{"compound": "Mo2 Rh1", "space_group": "I4/mmm, no. 139", "method": "r²SCAN", "resistivity ρ at 300 K [μΩ cm]": 9.4}
{"compound": "Mo1 N2 Si1", "space_group": "P3m1, no. 156", "method": "DFT-LDA", "atomic volume [A^3/atom]": 10.2}
{"compound": "Zr3In", "space_group": "P63/mmc", "method": "PET-OMat-S (machine-learned potential)", "atomic volume [A^3/atom]": 22.5, "experimental value": "Zr3In (Pm-3m): volume = 22.18 Å³/atom (diffraction)"}
{"compound": "Ge4 Ni3 Pt1 Ti4", "space_group": "P-43m, no. 215", "method": "GGA-PBEsol", "K0 [GPa]": 161}